Calculated properties

isotropic Eliashberg theory in PBEsol run on intermetallic Lu₂RuHg (space group P4/mmm) finished: superconducting critical temperature T_c from the isotropic Eliashberg equations = 0.0 K
isotropic Eliashberg theory in PBEsol run on intermetallic Ac₃Th (space group P4/mmm) finished: superconducting critical temperature T_c from the isotropic Eliashberg equations = 6.8 K
DD-r2SCANH run on K₅(NO₂)(OH)₄ (space group P1) finished: computed energy band gap = 7.3 eV
r2SCAN+rVV10 run on thorium iron silicide Th₂FeSi₃ (space group P6/mmm) finished: formation enthalpy = -0.7 eV/atom
r²SCAN run on potassium lanthanum telluride KLaTe₂ (space group R3̄m) finished: mean atomic volume = 39 Å³ per atom [observed: volume = 38.36 Å³/atom (diffraction)]
HSE run on thallium aluminum vanadium oxide TlAlV₂O₈ (space group C2/m) finished: computed energy band gap = 3.5 eV
r2SCAN+rVV10 run on Ba₂Mg₂SeS₃ (space group Cm) finished: maximum electromechanical coupling coefficient k_t² = 4.1 %, maximum longitudinal piezoelectric stress coefficient = 0.79 C/m2, maximum effective transverse piezoelectric coefficient e31,f = 1.12 C/m2, highest thin-film figure of merit for energy harvesting (e31,f²/ε) = 5.8 GPa, max. thickness-shear k² = 7.6 %
r²SCAN run on K3NbO4 (space group Pmn21) finished: volumetric mass density = 2.64 g/cc, energy relative to the most stable decomposition products = 16 meV/atom, atomisation energy per atom = 4.92 eV/atom
B3LYP run on tungsten ruthenium boride WRu₂B₅ (space group P6̄m2) finished: mean atomic volume = 10 Å³ per atom
HSE run on cesium mercury sulfide Cs₂HgS₂ (space group Pbam) finished: computed minimum vertical gap between the valence and conduction bands = 3.34 eV
r²SCAN run on thallium beryllium fluoride TlBeF₃ (space group Cmc2₁) finished: volumetric mass density = 5.78 g/cc, energy relative to the most stable decomposition products = -10 meV/atom, atomisation energy per atom = 4.62 eV/atom
r2SCAN+rVV10 run on In(NH3)2F3 (space group C2/m) finished: net spin moment = 0.0 μ_B/atom
r2SCAN+rVV10 run on intermetallic BaNiSn₃ (space group Pm3̄m) finished: volumetric mass density = 6.88 g/cc, atomisation energy per atom = 3.75 eV/atom, total density of states (TDOS) at E_F = 0.496 per eV per atom
r²SCAN run on strontium bismuth sulfide SrBi₂S₄ (space group R3̄m) finished: formation enthalpy = -1.0 eV/atom
r²SCAN run on La₅Cu₄P₄O₄Cl₂ (space group I4/mmm) finished: volumetric mass density = 5.94 g/cc, energy relative to the most stable decomposition products = 2 meV/atom, atomisation energy per atom = 5.48 eV/atom, total density of states (TDOS) at E_F = 0.22 per eV per atom
r²SCAN run on Ca₂ScSbO₆ (space group R3) finished: volumetric mass density = 4.60 g/cc, energy relative to the most stable decomposition products = 24 meV/atom, atomisation energy per atom = 5.72 eV/atom
GGA-PBEsol run on MgRh2Sn (space group Fm-3m) finished: net spin moment = 0.0 μ_B/atom
r²SCAN run on lead zinc tin sulfide PbZn₁₉Sn₂S₁₉ (space group P3m1) finished: volumetric mass density = 4.54 g/cc, energy relative to the most stable decomposition products = 39 meV/atom, atomisation energy per atom = 3.15 eV/atom, total density of states (TDOS) at E_F = 0.05 per eV per atom
DD-RSH-CAM with spin-orbit coupling run on TlLaS2 (space group R-3m) finished: computed energy band gap = 2.8 eV
r2SCAN+rVV10 run on alpha-ThSi2-type LaGe₂ (space group I4₁/amd) finished: formation enthalpy = -0.8 eV/atom
r²SCAN run on Pb₆O(BO₃)₃F (space group Pbcm) (remark: without LO-TO splitting) finished: highest Γ-point phonon frequency = 1373 1/cm
DD-RSH-CAM with spin-orbit coupling run on sodium strontium phosphide Na₄SrP₂ (space group R3̄m) finished: computed energy band gap = 1.8 eV
r2SCAN+rVV10 run on NaBF₄ (space group P6₂22) finished: lowest optical phonon frequency at Γ = 16 1/cm, highest Γ-point phonon frequency including LO–TO splitting = 1178 1/cm
a learned potential, harmonic, on a structure that the potential relaxed and DFT didn't run on PbB₂O₄ (space group R3̄) finished: lowest Γ-point optical phonon frequency from a machine-learned potential (negative if imaginary) = 5 1/cm, highest Γ-point phonon frequency without LO-TO splitting (machine-learning potential) = 1508 1/cm, lowest cell-doubling zone-boundary phonon frequency (MLIP, imaginary modes shown as negative) = -12 1/cm, maximum phonon frequency (machine-learning potential) = 1514 1/cm
r²SCAN run on potassium silver selenide KAgSe (space group P6₃/mmc) finished: formation enthalpy = -0.8 eV/atom
G0W0 with the Bethe-Salpeter equation (from r2SCAN) run on barium titanium tin oxide Ba₂TiSnO₆ (space group Fm3̄m) finished: computed optical energy gap from BSE on top of G0W0 = 3.97 eV, G0W0-BSE energy of the first direct exciton = 4.03 eV, computed exciton binding energy E_b accounted for in the optical band gap = 0.93 eV
r²SCAN run on YbAlSi (space group I41md) finished: volumetric mass density = 6.13 g/cc, energy relative to the most stable decomposition products = 11 meV/atom, atomisation energy per atom = 3.97 eV/atom, total density of states (TDOS) at E_F = 0.70 per eV per atom
r²SCAN run on perovskite MnTiO₃ finished: formation enthalpy = -2.8 eV/atom [observed: MnTiO3 (pyrophanite, R-3): formation enthalpy = -1360.1 kJ/mol (298.15 K)]
r2SCAN, from the Fermi surface run on intermetallic CaPtCd₂ (space group Pnma) finished: mean plasma frequency = 3.85 eV
G0W0 from r2SCAN (with r2SCAN's spin-orbit coupling added) run on mercury vanadium oxide HgV₂O₆ (space group C2/m) finished: computed lowest direct energy gap at the G0W0 level including spin–orbit interaction = 3.56 eV, computed G0W0+SOC direct–fundamental gap difference = 0.20 eV
HSE run on NiSi₃P₄ (space group I4̄2m) finished: computed minimum vertical gap between the valence and conduction bands = 1.00 eV
r²SCAN run on Li₃PS₄ (space group Cm) finished: clamped-ion permittivity ε_∞ computed with the r2SCAN functional = 3.97